Simulation summary

Within DFT-r2SCAN, M'-ErTaO₄ is found to have a bulk modulus of 163 GPa. FeThTe (space group F-43m) (no spin) was studied in DFT-r2SCAN, where its bulk modulus equals 117 GPa. TiGe₇O₁₆ (space group Fmmm) was studied in DFT-r2SCAN, where its bulk modulus equals 249 GPa. LaMnAsO₆ (space group P312) was studied in DFT-r2SCAN, where its bulk modulus equals 165 GPa. Nb₃C (space group Pmmn) was studied in DFT-r2SCAN, where its bulk modulus equals 206 GPa. Within DFT-r2SCAN, CuNb3O8 (space group Ibam) is found to have a bulk modulus of 196 GPa. Within DFT-r2SCAN, LiAgGa₂Se₄ (space group I4̄) is found to have a bulk modulus of 47 GPa. Within r²SCAN+D4, GeO(SeO₃) (space group Pnma) is found to have a bulk modulus of 118 GPa. RbTiO(NO₃)₃ (space group P2₁) was studied in r²SCAN+rVV10, where its bulk modulus equals 15 GPa. Within r²SCAN+rVV10, TlBiTe2 (space group P63/mmc) is found to have a bulk modulus of 35 GPa. Within DFT-r2SCAN, Lu₂Y (space group P6/mmm) is found to have a bulk modulus of 43 GPa. Within DFT-r2SCAN, ZnBeVBO₆ (space group C2) is found to have a bulk modulus of 111 GPa. Mo₃GeSi₅ (space group Fmm2) was studied in DFT-PBEsol, where its bulk modulus equals 213 GPa. Within DFT-r2SCAN, NiBeSi (space group F-43m) is found to have a bulk modulus of 155 GPa. Within r²SCAN+U, magnesioferrite (MgFe₂O₄) is found to have a bulk modulus of 174 GPa. As measured, it has a bulk modulus of 170.5 GPa (spinel, 300 K, powder XRD equation of state). TiS₂ (space group R3̄m) was studied in r²SCAN+D4, where its bulk modulus equals 37 GPa. In experiments on TiS2 (P-3m1), the bulk modulus is 45.9 GPa (by x-ray diffraction under pressure). VW₄ (space group R3̄m) was studied in DFT-r2SCAN, where its bulk modulus equals 296 GPa. VWTc₂ (space group Fm3̄m) was studied in DFT-PBEsol, where its bulk modulus equals 303 GPa. Within r²SCAN+rVV10, ordered MgBe₄Se₃.₅S₁.₅ (space group P4̄m2) is found to have a bulk modulus of 78 GPa. HfZrWC₃ (space group P3m1) was studied in DFT-PBEsol, where its bulk modulus equals 290 GPa. Within DFT-r2SCAN, BaMg2Cd4 (space group Pnma) is found to have a bulk modulus of 41 GPa. Within DFT-r2SCAN, Hf₃B₂N₂ (space group R3̄m) is found to have a bulk modulus of 266 GPa. Within r²SCAN+rVV10, Sr₂PtCuSb₂ (space group P6̄m2) is found to have a bulk modulus of 64 GPa. Within r²SCAN+U, LiNiPO₄ (space group Cmcm) is found to have a bulk modulus of 134 GPa. Experiment gives LiNiPO4 (Pnma) a bulk modulus of 94 GPa (powder, synchrotron XRD in a diamond anvil cell to 39.7 GPa).